| compound | symmetry | system | lab value | method | result |
|---|---|---|---|---|---|
| ZrTa2C3 | P2_1/m, No. 11 | +1% uniaxial strain along [001], other dimensions held | - | DFT (r2SCAN) | average distance from each atom to its closest neighbor 2.251 Å; shortest Ta–X distance (X in the first shell) 2.234 Å; longest center-to-vertex distance in the Ta coordination polyhedron 2.270 Å |
| Rb4HgP2 | R-3m | on the lattice of K4HgP2 | - | DFT (PBEsol) | average distance from each atom to its closest neighbor 2.899 Å; d_avg (Rb site to first-shell neighbours) 3.610 Å |
| Hf3ZrO8 | Amm2, No. 38 | on the lattice of Hf3TiO8 | - | DFT (PBE) | average distance from each atom to its closest neighbor 2.054 Å; average distance from the Zr site to its 4 nearest neighbors 2.065 Å |
| stishovite (silica) | - | +6.75% shear strain between [001] and [110] | - | DFT-LDA | average distance from each atom to its closest neighbor 1.741 Å; shortest O–X distance (X in the first shell) 1.718 Å; longest center-to-vertex distance in the O coordination polyhedron 1.811 Å |
| atokite (Pd3Sn) | - | on the lattice of Pd3Ga | - | DFT (PBE) | average distance from each atom to its closest neighbor 2.773 Å; average distance from the Sn site to its 12 nearest neighbors 2.773 Å |
| CdHgO2 | P4/mmm | +2.25% uniaxial strain along [100], other dimensions held | - | DFT (PBEsol) | average distance from each atom to its closest neighbor 2.386 Å; shortest Cd–X distance (X in the first shell) 2.386 Å; longest center-to-vertex distance in the Cd coordination polyhedron 2.421 Å |
| WO3 | Pm-3m | - | a = 3.772 Å (powder) | DFT (r2SCAN) | average distance from each atom to its closest neighbor 1.904 Å; a-axis lattice constant 3.808 Å; average distance from the W site to its 6 nearest neighbors 1.904 Å |
| Ti5C2N3 | I4/mmm, No. 139 | on the lattice of Hf5C2N3 | - | DFT (PBEsol) | average distance from each atom to its closest neighbor 2.227 Å; average distance from the Ti site to its 6 nearest neighbors 2.270 Å |
| ZrCuPb2 | P4/nmm, No. 129 | +3.6% biaxial strain in the (001) plane, other dimensions held | - | DFT (PBEsol) | average distance from each atom to its closest neighbor 2.919 Å; shortest Zr–X distance (X in the first shell) 3.023 Å; longest center-to-vertex distance in the Zr coordination polyhedron 3.362 Å |
| beta-zinc metaphosphate | - | +1% uniaxial strain along [010], other dimensions held | - | DFT (PBEsol) | average distance from each atom to its closest neighbor 1.564 Å; shortest P–X distance (X in the first shell) 1.488 Å; longest center-to-vertex distance in the P coordination polyhedron 1.614 Å |
| EuGa3Al | I4mm, No. 107 | +2.4% uniaxial strain along [001], other dimensions held | - | DFT (PBE) | average distance from each atom to its closest neighbor 2.742 Å; shortest Al–X distance (X in the first shell) 2.542 Å; longest center-to-vertex distance in the Al coordination polyhedron 2.637 Å |
| NZP-type CaTi4P6O24 | - | +2.25% uniaxial strain along [0001], other dimensions held | - | DFT (PBEsol) | average distance from each atom to its closest neighbor 1.607 Å; shortest Ca–X distance (X in the first shell) 2.462 Å; longest center-to-vertex distance in the Ca coordination polyhedron 2.462 Å |
| Ba2ZrTiO6 | P4/mmm, No. 123 | +1.5% uniaxial strain along [110], other dimensions held | - | DFT (PBEsol) | average distance from each atom to its closest neighbor 2.181 Å; shortest Ba–X distance (X in the first shell) 2.837 Å; longest center-to-vertex distance in the Ba coordination polyhedron 2.959 Å |
| PdPt2 | P6_3/mmc, No. 194 | on the lattice of PdNi2 | - | DFT (PBE) | average distance from each atom to its closest neighbor 2.453 Å; d_avg (Pt site to first-shell neighbours) 2.658 Å |
| HfSnSiGeTe8 | - | ultrathin sheet | - | DFT (PBE) | average distance from each atom to its closest neighbor 2.745 Å; thickness d from the bottommost to the topmost atom 6.502 Å; a-axis lattice constant 4.069 Å; b 11.65 Å; average distance from the Sn site to its 8 nearest neighbors 3.238 Å |
| GeBi2Te4 | R-3m | +2% biaxial strain in the (0001) plane, other dimensions held | - | rev-vdW-DF2 | average distance from each atom to its closest neighbor 3.078 Å; shortest Bi–X distance (X in the first shell) 3.097 Å; longest center-to-vertex distance in the Bi coordination polyhedron 3.300 Å |